First-principles data

Q: What does BEEF-vdW give for Bi2O2Se (bismuth oxyselenide) in I4/mmm, no. 139?
A: The formation energy from the elements is -0.97 eV atom⁻¹.
When it is measured, the formation enthalpy is -438 kJ/mol, or -0.907 eV per atom (give or take 0.035, at 298 K, from decomposition pressures).

Task: estimate the LDA result for L21 Ni2ZrAl.
Answer: net spin moment 0.00 μ_B/atom

Q: What does revPBE+D3 give for CsCl-type LaAg in Pm-3m, no. 221?
A: The unit cell dimension a is 3.748 Å.
Measurements on LaAg (Pm-3m) find a = 3.814 Å (CsCl type, polycrystal, 298 K, X-ray diffraction).

Q: What does B3LYP give for Na2SrGeS4 in R3c?
A: The unit cell dimension a is 24.099 Å and the lattice parameter c is 7.065 Å.
When it is measured, a = 23.543, c = 6.946 Å (296 K, diffraction).

Task: estimate the PET-OMATPES (a learned potential that was trained on r²SCAN), at its own relaxed structure and not DFT's result for cubic zinc sulfide.
Answer: average volume per atom 19.6 Å³/atom
When ZnS (F-43m) is measured, the volume is 20.51 Å³/atom (diffraction).

Task: estimate the rev-vdW-DF2 result for WCl4 in C2/m.
Answer: spin moment at the W site 0.00 μ_B

Q: What does PBEsol give for D022 vanadium trialuminide?
A: The unit cell dimension a is 3.740 Å and the lattice parameter c is 8.249 Å.
In experiments on it, a = 3.78, c = 8.321 Å (D022).

Task: estimate the G₀W₀@r²SCAN result for Bi3(TeO6)(BO3) in P63, no. 173 (at the r²SCAN equilibrium geometry).
Answer: calculated band gap 4.50 eV

Q: What does HSE06 give for B2 thallium bromide?
A: The electronic contribution to the dielectric constant is 5.14.
In the lab, TlBr (Pm-3m) shows an electronic permittivity of 5.4 (table mostly at 300 K).

Task: estimate the SCAN result for α-Sn in Fd-3m (remark: the same as without the splitting, since it has no polar mode).
Answer: highest phonon frequency as q → 0 including the nonanalytic term 182 cm⁻¹
When it is measured, the zone-centre LO phonon is 6 THz (α (diamond type)).

Q: What does r²SCAN+D3 give for NaV2O4 in C2/c?
A: The average volume per atom is 11.4 Å³/atom.
Experimentally, it has a volume of 11.58 Å³/atom (293 K, diffraction).

Task: estimate the LAK result for marcasite chromium diantimonide.
Answer: longitudinal acoustic velocity (vL) 4.04 km s⁻¹, S-wave velocity VS 2.45 km s⁻¹ and characteristic Debye temperature Θ 273 K
In experiments on CrSb2 (Pnnm), the Debye temperature is 290 K (marcasite/loellingite type, 90 K, calorimetric, maximum of the temperature-dependent Debye temperature).

Task: estimate the optB88-vdW result for perovskite potassium zinc fluoride in Pm-3m, no. 221.
Answer: K0 78 GPa
In experiments on it, the bulk modulus is 80 GPa (adiabatic).

Task: estimate the PBE+D3 result for antifluorite magnesium plumbide.
Answer: longitudinal acoustic velocity (vL) 3.71 km s⁻¹, S-wave velocity VS 2.18 km s⁻¹ and characteristic Debye temperature Θ 242 K
Experimentally, it has a Debye temperature of 244 K (300 K).

Q: What does BLYP give for HfPtSn in F-43m?
A: The average volume per atom is 22.7 Å³/atom.
In the lab, HfPtSn (F-43m) shows a volume of 20.94 Å³/atom (diffraction).

Task: estimate the HSE06, Reuss's bound, as under hydrostatic pressure result for calcite-type iron carbonate.
Answer: K0 113 GPa
As measured, it has a bulk modulus of 117 GPa.

Task: estimate the OFR2 result for AgGaTe2 in I-42d.
Answer: average volume per atom 29.9 Å³/atom
When it is measured, the volume is 29.51 Å³/atom (diffraction).

Task: estimate the r²SCAN-L result for V2GeC in P63/mmc (remark: the same as without the splitting, since it is a metal in r²SCAN-L).
Answer: highest phonon frequency as q → 0 including the nonanalytic term 655 cm⁻¹

Q: What does HSE06 give for Na2In2SiS6 in Cc?
A: The average volume per atom is 25.6 Å³/atom.
When it is measured, the volume is 24.43 Å³/atom (293 K, diffraction).

Task: estimate the HSEsol result for Sc5Pb3 in P63/mcm.
Answer: average volume per atom 23.5 Å³/atom
In experiments on Sc5Pb3 (P63/mcm), the volume is 23.90 Å³/atom (diffraction).

Q: What does PBEsol give for CsCl-type TiRu?
A: The unit cell dimension a is 3.046 Å.
Measurements on it find a = 3.07 Å (B2).

Q: What does HSEsol give for Na3MoO4Cl in P4/nmm?
A: The average volume per atom is 16.2 Å³/atom.
Measurements on Na3MoO4Cl (P4/nmm) find a volume of 16.66 Å³/atom (296 K, diffraction).

Task: estimate the rev-vdW-DF2 result for MoF5 (molybdenum pentafluoride) in C2/m, no. 12.
Answer: average volume per atom 14.7 Å³/atom
When MoF5 (C2/m) is measured, the volume is 14.65 Å³/atom (diffraction).

Task: estimate the revPBE+D3 result for C15 ZrCr2 in Fd-3m, no. 227.
Answer: formation energy from the elements -0.04 eV atom⁻¹